Mg7Cd3Se2S8 (space group P3m1), temperature: 300 by Boltzmann equation in r²SCAN -> mean lattice thermal conductivity at 300 K by the Boltzmann equation in r2SCAN 8.51 W/(m K), lattice thermal conductivity in r2SCAN at 300 K in the worst direction 2.50 W/(m K), ratio of the lattice thermal conductivity in r2SCAN at 300 K in the best direction to that in the worst 4.6, mean width of the phonons, as a share of their frequency, in r2SCAN at 300 K 1.2 %, share of the lattice thermal conductivity that is tunnelling between modes at 300 K by the Boltzmann equation in r2SCAN 2.37 %
hafnium molybdate (HfMo₂O₈) (space group C2/m, no. 12), temperature: 300 by Boltzmann equation in r²SCAN+rVV10 -> mean lattice thermal conductivity at 300 K by the Boltzmann equation in r2SCAN 2.35 W/(m K), lattice thermal conductivity in r2SCAN with dispersion forces at 300 K in the worst direction 1.56 W/(m K), ratio of the best direction's lattice thermal conductivity to the worst's at 300 K by the Boltzmann equation in r2SCAN 2.11, mean width of the phonons, as a share of their frequency, in r2SCAN with dispersion forces at 300 K 4.3 %, share of the lattice thermal conductivity that is tunnelling between modes at 300 K by the Boltzmann equation in r2SCAN 16.00 %
BiSiTe3 (space group R-3), temperature: 300 by Boltzmann equation in r²SCAN+rVV10 -> mean lattice thermal conductivity at 300 K by the Boltzmann equation in r2SCAN 2.09 W/(m K), lattice thermal conductivity in its worst direction at 300 K by the Boltzmann equation in r2SCAN 0.76 W/(m K), ratio of the best direction's lattice thermal conductivity to the worst's at 300 K by the Boltzmann equation in r2SCAN 3.63, mean width of the phonons, as a share of their frequency, at 300 K by the Boltzmann equation in r2SCAN 1.48 %, share of the lattice thermal conductivity that is tunnelling between modes at 300 K by the Boltzmann equation in r2SCAN 3.67 %; vs observed: thermal conductivity 1.01 W/(m K) (polycrystal, 310 K, less the electrons' part)
LaMgBiO (space group P4/nmm), temperature: 300 by Boltzmann equation in r²SCAN -> mean lattice thermal conductivity at 300 K by the Boltzmann equation in r2SCAN 3.99 W/(m K), lattice thermal conductivity in r2SCAN at 300 K in the worst direction 2.48 W/(m K), ratio of the lattice thermal conductivity in r2SCAN at 300 K in the best direction to that in the worst 1.9, mean width of the phonons, as a share of their frequency, in r2SCAN at 300 K 2.5 %, share of the lattice thermal conductivity that is tunnelling between modes at 300 K by the Boltzmann equation in r2SCAN 3.17 %
Ca2Si (space group Fm-3m), temperature: 300 by Boltzmann equation in r²SCAN -> mean lattice thermal conductivity at 300 K by the Boltzmann equation in r2SCAN 9.00 W/(m K), lattice thermal conductivity in its worst direction at 300 K by the Boltzmann equation in r2SCAN 9.00 W/(m K), ratio of the best direction's lattice thermal conductivity to the worst's at 300 K by the Boltzmann equation in r2SCAN 1.00, mean width of the phonons, as a share of their frequency, in r2SCAN at 300 K 2.1 %, share of the lattice thermal conductivity that is tunnelling between modes at 300 K by the Boltzmann equation in r2SCAN 2.16 %
ordered BeTe₀.₂₅Se₀.₇₅ (space group P4̄3m, no. 215), temperature: 300, grain: 20 by Boltzmann equation in r²SCAN+rVV10 -> mean lattice thermal conductivity at 300 K by the Boltzmann equation in r2SCAN 49.63 W/(m K), lattice thermal conductivity in its worst direction at 300 K by the Boltzmann equation in r2SCAN 49.63 W/(m K), ratio of the best direction's lattice thermal conductivity to the worst's at 300 K by the Boltzmann equation in r2SCAN 1.00, mean width of the phonons, as a share of their frequency, at 300 K by the Boltzmann equation in r2SCAN 0.26 %, share of the lattice thermal conductivity that is tunnelling between modes at 300 K by the Boltzmann equation in r2SCAN 0.40 %, mean lattice thermal conductivity in r2SCAN with dispersion forces at 300 K in grains of 20 nm 7.6 W/(m K)
PbTiO3 (space group Cmc21), temperature: 300 by Boltzmann equation in r²SCAN -> mean lattice thermal conductivity at 300 K by the Boltzmann equation in r2SCAN 3.16 W/(m K), lattice thermal conductivity in r2SCAN at 300 K in the worst direction 1.72 W/(m K), ratio of the lattice thermal conductivity in r2SCAN at 300 K in the best direction to that in the worst 3.5, mean width of the phonons, as a share of their frequency, in r2SCAN at 300 K 3.9 %, share of the lattice thermal conductivity that is tunnelling between modes at 300 K by the Boltzmann equation in r2SCAN 10.30 %; vs observed: PbTiO3 (P4mm): thermal conductivity 2 W/(m K) (single crystal)
Cs₃SrBiZrTe₃ (space group P2₁/c, no. 14), temperature: 300 by Boltzmann equation in r²SCAN -> mean lattice thermal conductivity at 300 K by the Boltzmann equation in r2SCAN 0.19 W/(m K), lattice thermal conductivity in its worst direction at 300 K by the Boltzmann equation in r2SCAN 0.18 W/(m K), ratio of the best direction's lattice thermal conductivity to the worst's at 300 K by the Boltzmann equation in r2SCAN 1.13, mean width of the phonons, as a share of their frequency, in r2SCAN at 300 K 4.9 %, share of the lattice thermal conductivity that is tunnelling between modes in r2SCAN at 300 K 54 %